Calculated properties

At the DFT-PBEsol level, fluorite-type purple plague (uniaxial [001] strain of +1.5%) (remark: without LO-TO splitting) shows a highest-frequency Γ mode without LO–TO splitting of 270 cm^-1.
According to MEAM (force field), tetragonal FeCo<sub>4</sub>Ni<sub>3</sub> (space group P-4m2, No. 115) (remark: without LO-TO splitting) has a highest-frequency Γ mode without LO–TO splitting of 298 cm^-1.
Measurements on unstrained InP (zinc blende (B3), F-43m) find a highest zone-centre phonon of 306.9 cm⁻¹ (confocal micro-Raman). According to DFT-PBEsol, zinc blende indium phosphide (uniaxial [110] strain of -2.25%) (remark: without LO-TO splitting) has a highest-frequency Γ mode without LO–TO splitting of 301 cm^-1.
At the DFT-PBE level, orthorhombic Pb<sub>2</sub>SnTiO<sub>6</sub> (space group Pmm2, No. 25) (at the lattice parameters of Ba<sub>2</sub>SnTiO<sub>6</sub>) (remark: without LO-TO splitting) shows a highest-frequency Γ mode without LO–TO splitting of 671 cm^-1.
According to MACE-MPA-0 (machine-learned potential), trigonal Hg<sub>3</sub>S<sub>2</sub>Se (space group P3m1, No. 156) (remark: without LO-TO splitting) has a highest-frequency Γ mode without LO–TO splitting of 252 cm^-1.
According to DFT-PBE, Ga2NP (space group P-4m2) (-1.2% uniaxial strain along [100]) (remark: without LO-TO splitting) has a highest-frequency Γ mode without LO–TO splitting of 484 cm^-1.
According to PET-OMat-S (machine-learned potential), tetragonal ScNbPb<sub>4</sub> (space group I422, No. 97) (remark: without LO-TO splitting) has a highest-frequency Γ mode without LO–TO splitting of 226 cm^-1.
According to DFT-PBEsol, trigonal lithium zirconium nitride (space group P-3m1, No. 164) (uniaxial [11-20] strain of +1.5%) (remark: without LO-TO splitting) has a highest-frequency Γ mode without LO–TO splitting of 622 cm^-1.
Experiment gives unstrained BAs (zinc blende, F-43m) a highest zone-centre phonon of 698 cm⁻¹ (single crystal, 294 K, Raman spectroscopy). According to GFN1-xTB (tight binding), hexagonal boron arsenide (space group P6<sub>3</sub>/mmc, No. 194) (+1% (0001) biaxial strain, out-of-plane dimension fixed) (remark: without LO-TO splitting) has a highest-frequency Γ mode without LO–TO splitting of 803 cm^-1.
At the DFT-PBEsol level, GaIn2AlO6 (space group R3) (remark: without LO-TO splitting) shows a highest-frequency Γ mode without LO–TO splitting of 650 cm^-1.
According to MACE-MPA-0 (machine-learned potential), trigonal CsKI<sub>2</sub> (space group P-3m1, No. 164) (remark: without LO-TO splitting) has a highest-frequency Γ mode without LO–TO splitting of 111 cm^-1.
At the MACE-MPA-0 (machine-learned potential) level, orthorhombic HfZrNb<sub>2</sub>O<sub>8</sub> (space group C222, No. 21) (remark: without LO-TO splitting) shows a highest-frequency Γ mode without LO–TO splitting of 618 cm^-1.
According to DFT-PBEsol, rhombohedral Zn<sub>2</sub>SSe (space group R3m, No. 160) (remark: without LO-TO splitting) has a highest-frequency Γ mode without LO–TO splitting of 301 cm^-1.
At the MACE-MPA-0 (machine-learned potential) level, tetragonal ZnCdO<sub>2</sub> (space group P4/mmm, No. 123) (+3.6% (100) biaxial strain, out-of-plane dimension fixed) (remark: without LO-TO splitting) shows a highest-frequency Γ mode without LO–TO splitting of 384 cm^-1.
According to PET-OMAD-S (machine-learned potential), trigonal Au<sub>3</sub>CdPb (space group P3m1, No. 156) (remark: without LO-TO splitting) has a highest-frequency Γ mode without LO–TO splitting of 133 cm^-1.
According to rVV10, hexagonal FeBN<sub>2</sub> (space group P-6m2, No. 187) (remark: without LO-TO splitting) has a highest-frequency Γ mode without LO–TO splitting of 1124 cm^-1.